In<sub>3</sub>Te<sub>4</sub> (R-3m) by r²SCAN+D3(BJ) -> volume per atom 31.0 Å3/atom
ordered AlAs<sub>0.875</sub>Sb<sub>0.125</sub> (I-42m) by DFT (PBEsol) -> volume per atom 23.7 Å3/atom
Zn5In2O8 (I-4m2) by DFT (PBEsol) -> theoretical E<sub>g</sub>^dir 0.165 eV; vs experiment: Zn5In2O8 (R-3m): optical gap 3.12 eV (film, optical absorption)
S<sub>8</sub>Ta<sub>2</sub>TiV (P2/m) by HSE03 -> theoretical E<sub>gap</sub> 0.00 eV
Co<sub>2</sub>Ge<sub>2</sub>U (I4/mmm), +2.4% biaxial strain in the (001) plane, other dimensions held by DFT (r2SCAN) (remark: doubtful) -> strain energy 14.13 meV/atom, mean in-plane normal stress in the tension-positive convention 5.548 GPa
AgF<sub>2</sub>Li (Pmma) by DFT (r2SCAN) -> volume per atom 13.1 Å3/atom
Co<sub>6</sub>FePt<sub>7</sub> (C2/m) by DFT (LDA) -> N(E) within ~0.4 eV of E<sub>F</sub> 1.242 states/eV per atom, degree of spin polarisation around E<sub>F</sub> -41.84 %, highest spin moment of any atom 2.812 μB
BeCdHgSe3 (Cm) by TM -> theoretical E<sub>gap</sub> 0.78 eV
Au<sub>2</sub>Se<sub>4</sub>SnSr (I222) by DFT (LDA) (remark: doubtful: it includes the strain energy of another functional's geometry) -> E<sub>f</sub> -0.57 eV atom⁻¹
Ge<sub>6</sub>SSe<sub>3</sub>Te<sub>2</sub> (P3m1), +2% biaxial strain in the (0001) plane by DFT (PBEsol) (remark: doubtful: the gap is so narrow that the bands may be inverted) -> reciprocal of the direction-averaged inverse hole effective mass 0.132 mₑ
Co<sub>2</sub>Fe<sub>2</sub>Ga (R-3m) by DFT (r2SCAN) -> K<sub>0</sub> 173 GPa
β-tellurium(IV) oxide (Pbca), at 4 GPa by r²SCAN+D3(BJ) -> volume per atom 13.9 Å3/atom; vs experiment: TeO2 (Pbca) at ambient pressure: volume 15.36 Å³/atom (diffraction)
La<sub>3</sub>Ni<sub>2</sub>S<sub>6</sub> (I4/mmm), -2.4% biaxial strain in the (001) plane by rMS-RPBEl -> N(E) within ~0.4 eV of E<sub>F</sub> 0.429 states/eV per atom
TaTi5 (P6/mmm) by DFT (LDA) -> theoretical E<sub>gap</sub> 0.00 eV
fcc platinum, -2.4% uniaxial strain along [001] by GFN1-xTB (tight binding) -> strain energy -0.343 meV/atom, σ<sub>uniaxial</sub> (tensile > 0) 0.283 GPa
β-quartz-type aluminum orthophosphate by G0W0+BSE -> binding energy E<sub>b</sub> of the lowest-energy direct exciton 1.372 eV, BSE refractive index at 589 nm 1.499; vs experiment: AlPO4 (berlinite, P3121): refractive index 1.524 (at 589 nm)
Fe3Ni5 (R-3m), +0.8% biaxial strain in the (0001) plane by PBEsol+DMFT -> theoretical E<sub>gap</sub> 0.00 eV
B20 chromium monogermanide (P2<sub>1</sub>3), at 9 GPa by optB86b-vdW -> magnetic moment per atom 0.26 μ_B/atom
RhV<sub>2</sub> (I4/mmm) by SevenNet-0 (machine-learned potential) -> elastic modulus C<sub>11</sub> 254.6 GPa, elastic modulus C<sub>12</sub> 217.0 GPa, elastic modulus C<sub>13</sub> 178.4 GPa, elastic modulus C<sub>33</sub> 289.5 GPa, elastic modulus C<sub>44</sub> -7.08 GPa
ordered W<sub>1.5</sub>Mo<sub>1.5</sub>Ni (P4mm) by DFT (PBEsol) -> K<sub>0</sub> 279 GPa
Al<sub>2</sub>Au<sub>2</sub>S<sub>3</sub>Se (C2) by HSEsol -> effective mass of electrons 0.35 mₑ
Pt<sub>2</sub>Se<sub>8</sub>SnZr (P1), -1% biaxial strain in the (001) plane by GW (G0W0 from r²SCAN) -> theoretical E<sub>gap</sub> 1.10 eV
CHf<sub>6</sub>N<sub>2</sub> (P-31m), -1% biaxial strain in the (10-10) plane by DFT (PBEsol) -> theoretical E<sub>gap</sub> 0.00 eV
NbMoC2 (P-6m2) by DFT (LDA) -> N(E) within ~0.2 eV of E<sub>F</sub> 0.515 states/eV per atom, average Fermi velocity 3.592 10⁵ m/s
GdNiSi (I4<sub>1</sub>md) by DFT (PBEsol) -> magnetic moment per atom 2.39 μ_B/atom
Cu<sub>2</sub>Mn<sub>3</sub>Zn<sub>3</sub> (Immm) by DFT (r2SCAN) -> N(E) within ~0.2 eV of E<sub>F</sub> 0.427 states/eV per atom, degree of spin polarisation around E<sub>F</sub> -40.87 %, highest spin moment of any atom 3.835 μB
Be<sub>3</sub>Hg<sub>2</sub>S<sub>8</sub>Zn<sub>3</sub> (P3m1) by PET-OMat-S (machine-learned potential) -> volume per atom 19.4 Å3/atom
trilithium phosphate (Pnma), +1% biaxial strain in the (010) plane by DFT (PBEsol) -> theoretical E<sub>gap</sub> 5.77 eV; vs experiment: unstrained Li3PO4 (Pnma): optical gap 8.37 eV (single crystal, 78 K, optical absorption edge at K = 100 cm-1)
calcite-type indium orthoborate, +1% uniaxial strain along [1-100] by GLLB-SC -> effective mass of electrons 0.46 mₑ
CoPdPtSi<sub>3</sub> (P4mm) by MACE-MPA-0 (machine-learned potential) (remark: doubtful: it relaxed to a cell whose proportions differ from the given one's by over 8%) -> E<sub>f</sub> -0.30 eV atom⁻¹
VTe2 (P63mc) by hybrid DFT (HSE06) -> highest spin moment of any atom 1.797 μB
MgCu2-type Ni<sub>2</sub>Sc by r²SCAN-L -> N(E) within ~0.2 eV of E<sub>F</sub> 0.726 states/eV per atom